Simulation summary

Compound	Symmetry	System	Method	Remark	Lowest direct QP gap from one-shot GW starting from r2SCAN [eV]	Difference between the direct and fundamental band gaps (G0W0 from r2SCAN) [eV]	lab value
coccinite (mercuric iodide)	-	start: r²SCAN	G0W0@r²SCAN	-	2.48	0.00	band gap 2.13 eV (tetragonal, 300 K, direct)
CrBe₃N₄	#215	start: r²SCAN	G0W0@r²SCAN	-	3.08	0.17	-
neodymium niobate	#13	start: r²SCAN	G0W0@r²SCAN	4f levels left out	5.84	0.39	-
BeCaBCN	#127	start: r²SCAN	G0W0@r²SCAN	-	1.91	0.06	-
LiSiB₆	#64	start: r²SCAN	G0W0@r²SCAN	-	3.10	0.55	-
1T'''-molybdenum disulfide	-	start: r²SCAN	G0W0@r²SCAN	-	0.76	0.02	-
gamma-gallium selenide	#160	start: r²SCAN	G0W0@r²SCAN	-	2.14	0.04	band gap 2.0 eV
half-Heusler SnIrTa	-	start: r²SCAN	G0W0@r²SCAN	-	2.13	0.86	smallest direct gap 2.4 eV (powder, diffuse reflectance)